When Re2WNi12 (I4/m) is calculated with r2SCAN+rVV10, the cell volume per atom is 11 A^3/atom.
When NbW2Mo2S10 (Cm) is calculated with rVV10, the cell volume per atom is 19 A^3/atom.
When TaNb2C3 (P4/nmm) is calculated with PET-OMAD-S (machine-learned potential), the cell volume per atom is 11 A^3/atom.
When RuRh2Pd (R-3m) is calculated with PET-OMat-S (machine-learned potential), the cell volume per atom is 14 A^3/atom.
We ran HSE on FeB (P-6m2) and found that its cell volume per atom is 8 A^3/atom. In the lab, FeB (Pnma) shows a volume of 8.23 Å³/atom (300 K, diffraction).
We ran MACE-MPA-0 (machine-learned potential) on MgMnAu2 (P4/mmm) and found that its cell volume per atom is 17 A^3/atom.
We ran HSE12s on Ta3TiV6W2 (R3m) and found that its cell volume per atom is 15 A^3/atom.
We ran PET-OMat-S (machine-learned potential) on Mn3FeNi2 (P4/mmm) and found that its cell volume per atom is 12 A^3/atom.